Simulation summary

cubic Nb<sub>12</sub>Ge<sub>3</sub>Sb (Fm-3) by DFT (r2SCAN) => ρ<sub>ph</sub>(300 K) along the best-conducting direction (r2SCAN) 187.04 μΩ-cm, resistivity anisotropy ρ<sub>max</sub>/ρ<sub>min</sub> (r2SCAN) 1, phonon-limited resistivity at 77 K from the Ziman formula (r2SCAN) 28.87 μΩ-cm, phonon-limited (1/ρ)(dρ/dT) at room temperature from r2SCAN 0.361 % per K, r2SCAN Drude scattering time τ at room temperature 2.7 fs, ħω_p (r²SCAN) 3.09 eV
Zn2NBr (I-42d) by DFT (r2SCAN) => cell volume per atom 17.6 Å³/atom
tetragonal ordered Mg<sub>0.5</sub>Zn<sub>0.5</sub>Pt (I4/mmm) by DFT (PBEsol) => 300 K nanowire resistivity for a square cross section 8 nm on a side 10.8 μΩ-cm
hexagonal Zr<sub>6</sub>ZnBi<sub>2</sub> (P-62m) by DFT (r2SCAN) => ρ<sub>ph</sub>(300 K) along the best-conducting direction (r2SCAN) 21.34 μΩ-cm
orthorhombic HfTi<sub>2</sub>N<sub>3</sub> (Immm) by isotropic Eliashberg theory in PBEsol => isotropic Eliashberg T<sub>c</sub> 7.8 K
SrBi (P63/mmc), partner: ZnO(10-10), face: (1 0 0) by DFT (r2SCAN) => work of adhesion to the (10−10) face of ZnO calculated with the r²SCAN meta-GGA 1.42 J/m², r2SCAN wetting ratio W<sub>a</sub>/W<sub>c</sub> on ZnO(10−10) substrates 1.41, ZnO(10−10) interface energy σ<sub>int</sub> from r2SCAN DFT 0.20 J/m²
MgCsBr3 (P6_3/mmc, no. 194) by DFT (r2SCAN) => net magnetic moment μ 0.00 μB/atom
HfZrO2Se2 (R3) by hybrid DFT (HSE06) => calculated minimum direct band gap 3.20 eV
trigonal Ti<sub>2</sub>NbB<sub>4</sub>Cl<sub>2</sub> (P-3m1) by r²SCAN+rVV10 => net magnetic moment μ 0.00 μB/atom
tetragonal K<sub>2</sub>PbP<sub>4</sub>O<sub>12</sub> (I-4) by DFT (r2SCAN) => density ρ 3.53 g cm⁻³, energy relative to competing phases -10 meV atom⁻¹, cohesion energy 5.08 eV/atom [expt.: density 3.524 g/cm³ (tetragonal, X-ray diffraction)]
tetragonal LaNiSb<sub>2</sub> (P4/nmm) by DFT (r2SCAN) => density ρ 7.43 g cm⁻³, energy relative to competing phases 43 meV atom⁻¹, cohesion energy 4.27 eV/atom, N(E<sub>F</sub>) 0.66 per eV per atom
ZrPdBi (F-43m) by r²SCAN+rVV10 => formation energy -0.48 eV/atom
monoclinic K<sub>4</sub>OBr<sub>2</sub> (C2/m) by r²SCAN+rVV10 => density ρ 2.64 g cm⁻³, cohesion energy 2.96 eV/atom
cubic NaPtH<sub>3</sub> (Pm-3m) by anisotropic Eliashberg theory in r²SCAN => r2SCAN superconducting critical temperature from the anisotropic Eliashberg equations 0.0 K
BaPdCuSb2 (I-4m2) by r²SCAN+rVV10 => density ρ 7.58 g cm⁻³, energy relative to competing phases 37 meV atom⁻¹, cohesion energy 3.97 eV/atom, N(E<sub>F</sub>) 0.29 per eV per atom
monoclinic K<sub>2</sub>Sn<sub>2</sub>BiAs (P2<sub>1</sub>) by DFT (r2SCAN) => calculated minimum direct band gap 0.34 eV
tetragonal Li<sub>3</sub>Y<sub>2</sub>AgSi<sub>4</sub> (P-4m2) by DFT (r2SCAN) => formation energy -0.53 eV/atom
cubic Li<sub>2</sub>AgPb (F-43m) by DFT (r2SCAN) => cell volume per atom 18.8 Å³/atom [expt.: volume 18.61 Å³/atom (diffraction)]
zinc-blende ZnSe (F-43m) by DFT (r2SCAN) => cell volume per atom 22.7 Å³/atom [expt.: volume 22.76 Å³/atom (diffraction)]
MgZnO2 (R-3m) by DFT (r2SCAN) => electron effective mass for density of states calculations 0.30 mₑ, smallest principal value of the conduction-band effective mass tensor 0.30 mₑ, electron effective mass in the heaviest direction 0.31 mₑ, interband spacing to the next-higher band at the electron band edge 4.03 eV, hole density-of-states effective mass 4.05 mₑ, effective hole mass m<sub>h</sub>* along the direction of smallest mass 2.01 mₑ
Ti2AlB2 (P63/mmc) by DFT (r2SCAN) => r2SCAN resistivity of a square wire of width 8 nm at room temperature 22.6 μΩ-cm
hexagonal Hf<sub>6</sub>FeIn<sub>2</sub> (P-62m) by DFT (r2SCAN) => cell volume per atom 20.9 Å³/atom
cubic Zr<sub>2</sub>H (Pn-3m) by anisotropic Eliashberg theory in PBEsol => superconducting critical temperature T<sub>c</sub> (anisotropic Migdal–Eliashberg) 3.9 K
Li2MnFeO4 (I-4m2) by r²SCAN+U => density ρ 4.39 g cm⁻³, energy relative to competing phases 30 meV atom⁻¹
orthorhombic NaB<sub>2</sub>N<sub>2</sub> (Pmc2<sub>1</sub>) by r²SCAN+rVV10 => density ρ 1.47 g cm⁻³, energy relative to competing phases 90 meV atom⁻¹, cohesion energy 5.70 eV/atom, N(E<sub>F</sub>) 0.09 per eV per atom
rhombohedral Ni<sub>2</sub>PtIn<sub>5</sub> (R-3m) by DFT (PBEsol) => ω<sub>log</sub> 11.7 meV, λ⟨ω²⟩ 49 meV²
rhombohedral MgScS<sub>2</sub> (R-3m) by DFT (r2SCAN) => transparency bandwidth above the lowest plasmon energy 0.00 eV, hyperbolic bandwidth 0.64 eV, chroma C* 14, L* 39, redness (a*) 11, b* color value (+ yellow, − blue) -8
orthorhombic TaNbSn (Fdd2) by DFT (r2SCAN) => formation energy -0.10 eV/atom
triclinic BaHgGe<sub>2</sub>Se<sub>6</sub> (P1) by DFT (PBE) => density ρ 5.36 g cm⁻³, energy relative to competing phases 17 meV atom⁻¹, cohesion energy 3.17 eV/atom
TbScNb2O8 (P2) by DFT (PBEsol) => cell volume per atom 11.6 Å³/atom
rhombohedral AgAsSe<sub>2</sub> (R-3m) by hybrid DFT (HSE06) => cell volume per atom 21.5 Å³/atom [expt.: volume 22.54 Å³/atom (diffraction)]
orthorhombic ordered K<sub>0.5</sub>Li<sub>0.5</sub>Br (Cmc2<sub>1</sub>) by DFT (r2SCAN) => density ρ 2.91 g cm⁻³, energy relative to competing phases 5 meV atom⁻¹, cohesion energy 3.13 eV/atom